Formula  Symmetry  Case  Method  Remark  Result  measured
barium zirconate (BaZrO3)  Imma, orthorhombic  -  PBEsol0  -  calculated E_gap 5.41 eV  BaZrO3 (cubic perovskite, Pm-3m): band gap = 4.74 eV (UV-visible transmittance)
Ru2CoCuAl2  Cmmm  -  MACE-MPA-0 (machine-learned potential)  -  bulk modulus K 182 GPa  -
Fe3Co2Ni  Cmmm  neutral Co vacancy, 24-atom cell  DFT-PBE  -  average displacement of first-nearest-neighbor atoms away from the defect site -0.038 Å; largest displacement of a host atom 0.156 Å  -
Ga5InP3Sb3  Cm, monoclinic  -  WC  -  ΔEf -0.19 eV/atom  -
alpha-quartz germanium dioxide  P3221, trigonal  N(O) center, 5.56% N doping  HSE06@PBE  -  calculated HOMO-LUMO energy gap ΔEHL 3.216 eV; total spin moment ms of the cell 1 Bohr magnetons; highest spin moment of any atom 0.308 Bohr magnetons  -
GaInScN3  Cm, monoclinic  -  DFT-PBEsol  -  mass per unit volume 6.609 g/cm³; nearest-neighbor distance averaged over all atoms 2.100 Å; cell parameter a 16.50 Å; b-axis length 3.168 Å; cell length c 5.524 Å; conventional-cell β 109.1 degrees  -
SnHfO4  Cmmm, orthorhombic  -  revPBE  -  calculated largest energy gap near the Fermi level 2.253 eV; calculated HOMO-LUMO energy gap ΔEHL 2.253 eV  -
AlFe2Mn  Immm, orthorhombic  (100) biaxial strain ε = +0.75% (a {110} plane of the underlying cubic structure)  DFT-r2SCAN  -  highest spin moment of any atom 3.505 Bohr magnetons  -
CuBS2  I-42d, tetragonal  Be(B) center, substituted fraction x = 1/8  DFT-PBEsol  doubtful  total spin moment ms of the cell 0.467 Bohr magnetons; highest spin moment of any atom 0.031 Bohr magnetons  -
SnZrSe4  P2/m, monoclinic  -  r2SCAN+D3(BJ)+SOC  doubtful: it includes the strain energy of another functional's geometry  ΔEf -0.94 eV/atom  -
PbSiC2  R3m  (11-20) surface, 8.5 Å film  PBEsol+D3(BJ)  -  workfunction 4.55 eV  -
ThCr2Si2-type Co2SrP2 (101) surface  -  d_slab = 10.6 Å  MACE-MPA-0 (machine-learned potential)  -  surface energy γ 1.19 J m⁻²  -
SnGeSSe  Pm, monoclinic  -  GLLB-SC  -  calculated E_gap 1.39 eV  -
B2PSb (11-20) surface  P3m1, trigonal  d_slab = 3.5 Å  HSE03  -  calculated smallest valence-to-conduction band gap at the same k-point 1.371 eV  -
HfSSe  P21/m, monoclinic  sheet, 1L  PBE+D3(BJ)  -  nearest-neighbor distance averaged over all atoms 2.576 Å; distance between the outermost atomic planes 3.229 Å; cell parameter a 3.673 Å; b-axis length 6.343 Å  -
MgCo2O4  Fd-3m  neutral Co vacancy, 28-atom cell, from the pure elements  DFT-PBEsol  doubtful: it includes the strain energy of another functional's geometry  formation enthalpy 3.22 eV  -